We ran GAM on a Fe substitutional on Cu (FeCu) (site 2 of 2) in intermetallic Ni2Ag2Cu2Al9 in P3m1, No. 156 (1 in 6) (remark: doubtful: it includes the strain energy of another functional's geometry) and found that its substitution energy is -0.3 eV.
We ran DFT (PBEsol) on neutral Ge on the Nb site (GeNb) in ScGeNbO6 in P42nm, No. 102 (36-atom cell) (remark: doubtful) and found that its net spin moment of the cell is 0.105 μB and its largest spin moment on one atom is 0.020 μB.
We ran r2SCAN+rVV10 on an In substitutional on Ga (InGa) in L12 Fe3Ga (1 in 8) and found that its substitution energy is 1.3 eV.
We ran r2SCAN meta-GGA on an As substitutional on P (AsP) in CrPS4 in C2/m, No. 12 (1 in 6) and found that its theoretical widest gap near the Fermi level is 1.067 eV and its theoretical gap between filled and empty levels is 1.067 eV. In the lab, undoped CrPS4 (C2/m) shows an optical gap of 1.4 eV (optical absorption edge).
We ran r2SCAN meta-GGA on an Al substitutional on Si (AlSi) in strontium copper silicide (SrCu3Si2) in P63/mmc, No. 194 (1 in 12) and found that its density of states within about 0.4 eV of the Fermi level is 0.349 states/eV per atom.
When the (100) surface of NaAgN2O4 in Fdd2 (5.8 Å film) is calculated with r2SCAN meta-GGA (remark: doubtful: it includes the strain energy of another functional's geometry), the surface energy is 0.2 J/m2.
When the (110) surface of Cd2OSe in I-42d (7.9 Å film) is calculated with DFT (PBEsol), the ionization energy is 5.7 eV.
We ran DFT-LDA on beta-PbO in Pbcm and found that its theoretical widest gap near the Fermi level is 1.804 eV and its theoretical gap between filled and empty levels is 1.804 eV. Experiment gives it a band gap of 2.8 eV (massicot).
When intermetallic MnCo(100) surface in Pmma, No. 51 (9.7 Å film) is calculated with v2-sregTM, the work function is 5.4 eV.
When a Sn substitutional on Sb (SnSb) (5-fold site) in copper titanium antimonide (CuTi2Sb3) in P-4m2, No. 115 (1 in 12) is calculated with r2SCAN meta-GGA, the substitution energy is 0.7 eV.
When MgB2S4 in I4/m, No. 87 is calculated with r2SCAN+D3(BJ)-ATM, the theoretical band gap is 2.4 eV.
When a neutral Ti vacancy (site 2 of 2) in NaLaTi2O6 in R3 (40-atom cell) is calculated with DFT (PBEsol), the net spin moment of the cell is 4 μB and the largest spin moment on one atom is 0.403 μB.